According to HSE06 hybrid DFT, CaRh2O4 in Pnma, #62 has a calculated Eg of 2.78 eV.
At the Boltzmann equation in r²SCAN level, monoclinic AlNbO4 shows a relative coherence contribution to the lattice thermal conductivity at room temperature (BTE, r2SCAN) of 2.35 %, a r2SCAN Boltzmann-transport lattice thermal conductivity anisotropy (highest/lowest direction) at room temperature of 1.44, a smallest principal value of the lattice thermal conductivity tensor at room temperature calculated with the r²SCAN functional of 14.7 W m-1 K-1, a mean fractional phonon linewidth at room temperature from r²SCAN Boltzmann transport calculations of 1.32 % and an orientation-averaged phonon thermal conductivity at room temperature from r²SCAN Boltzmann transport calculations of 17.06 W m-1 K-1. As measured, it has a thermal conductivity of 2 W/(m K) (polycrystal, 90.6% dense, 298 K, laser flash with DSC heat capacity).
At the r2SCAN meta-GGA level, CaGeN in P4/nmm (remark: without scattering by electrons; metallic, and in good metals electrons carry most of the heat; the lattice part leaves out scattering by electrons, so may be too high) shows a κe (Wiedemann–Franz, 300 K) of 34.00 W m-1 K-1, a κph,a (300 K, r2SCAN BTE) of 5.97 W m-1 K-1, a b-axis lattice thermal conductivity at room temperature from the Boltzmann transport equation with r2SCAN of 5.97 W m-1 K-1, a r2SCAN BTE lattice thermal conductivity along c at room temperature of 6.73 W m-1 K-1, a r2SCAN-BTE orientationally averaged lattice thermal conductivity at room temperature in the isotopically pure limit of 6.49 W m-1 K-1 and a lattice thermal conductivity along the most conductive direction at room temperature (BTE, r2SCAN) of 6.73 W m-1 K-1.
According to r2SCAN meta-GGA, CuMgInTe3 in C222_1, #20 has a density ρ of 5.15 g cm⁻³, an energy relative to competing phases of 16 meV/atom and an E_coh of 3.05 eV per atom.
At the r2SCAN meta-GGA level, PbTi(BO3)2 (0001) in R-3, #148 shows a surface energy per unit area of 0.40 J m⁻².
According to r²SCAN+rVV10, MgZnSe2 in P-4m2, #115 has a ΔEf of -1.12 eV per atom.
According to r2SCAN meta-GGA, Hf2Pd3Zn in P-3m1, #164 has a cell volume per atom of 16.9 Å^3/atom.
According to r2SCAN meta-GGA, Ta2V3Si in P63/mmc has an incompressibility of 206 GPa.
According to r2SCAN meta-GGA, Ca2Ir3O8 in R-3m, #166 has a TDDFT absorption depth at 30.4 nm of 12.4 nm, a TDDFT absorption depth at 58.4 nm of 7.9 nm, a TDDFT reflectance at 30.4 nm of 2.9 % and a TDDFT reflectance at 58.4 nm of 7.9 %.
At the r2SCAN meta-GGA level, MoPt2Si3 in Pmc21 shows a bulk resistivity at room temperature of 21.8 micro-ohm cm.
At the r²SCAN+rVV10 level, PbPtTe in P213 shows a ΔEf of -0.42 eV per atom.
At the r2SCAN meta-GGA level, MoOF3 in P21/c shows a G of 19 GPa and an elastic modulus of 42 GPa.